hexagonal Ge3O9Y2 (P63/m, no. 176) was studied in DFT-r2SCAN, where its magnetic moment per atom equals 0.0 Bohr magnetons per atom. Within DFT-r2SCAN, hexagonal BCa3O3Sb (P63/mmc, no. 194) is found to have a shear modulus of 46 GPa and an E-modulus of 112 GPa. tetragonal Ga2SiTe (I-42d, no. 122) was studied in derived from HSE06, and from the study of doping limits (r2SCAN, against HSE06's band edges), where its doping-limit window width equals 0.89 eV. Within DFT-r2SCAN, hexagonal GaGe5HfMn6 (P-6m2, no. 187) is found to have a density of 8.52 g/cm^3, an energy relative to the most stable decomposition products of 28 meV per atom, a cohesive energy of 3.94 eV atom⁻¹ and a density of states at the Fermi level of 0.22 per eV per atom. A neutral vacant Zn site in tetragonal CdMgTe4Zn2 (I-4, no. 82) was studied in DFT-r2SCAN, where its total magnetic moment difference (cell with one vacancy minus perfect cell) equals 0.00 μ_B. α-O7V2Zn2 was studied in a fit to the RPA's screening (on r2SCAN's bands), where its inverse screening length equals 1.32 Å⁻¹. Within HSE06+D3, tetragonal AgGaS4Zn2 (I-42m, no. 121) is found to have a magnetic moment per atom of 0.0 Bohr magnetons per atom. monoclinic Ga15Ge4RuSb8Te4 (310) (Cm, no. 8) was studied in r2SCAN+rVV10, where its γ_surf equals 0.8 J/m². Within DFT-r2SCAN, the (116) surface of HfNi2Si2 (I4/mmm) (no spin) is found to have a γ_surf of 2.0 J/m². Within DFT-r2SCAN, the (01-12) surface of Co3Ga2 (R-3m) is found to have a γ_surf of 1.6 J/m². Within r2SCAN+rVV10, tetragonal Si2Te (I-42m, no. 121) is found to have a magnetic moment per atom of 0.0 Bohr magnetons per atom. hexagonal LaPtSn (P-62m, no. 189) was studied in r2SCAN+rVV10, where its volume equals 24 Å3/atom. Measurements on LaPtSn (Pnma) find a volume of 23.63 Å³/atom (diffraction). Within DFT-r2SCAN, zinc-blende InSb (110) (remark: on (110), nearest to In and Sb) is found to have a r2SCAN dissociative adsorption energy of CH4 (adjacent fragments) of 1.16 eV. orthorhombic TaTe5 (Cmcm, no. 63) was studied in r2SCAN+D4, where its magnetic moment per atom equals 0.0 Bohr magnetons per atom. tetragonal BiLi (P4/mmm, no. 123) (compare: mixture) was studied in BEEF-vdW, where its DFT formation energy E_form (BEEF-vdW) equals -0.335 eV atom⁻¹, its formation energy uncertainty from the BEEF-vdW ensemble equals 0.096 eV atom⁻¹, its ensemble uncertainty of the reaction energy for formation from the competing phases equals 39 meV per atom and its proportion of ensemble members predicting it to be more stable than the competing-phase mixture equals 43 %. Within DFT-r2SCAN, tetragonal AgHf4Pd (P4/mmm, no. 123) is found to have an E_form of -0.3 eV atom⁻¹.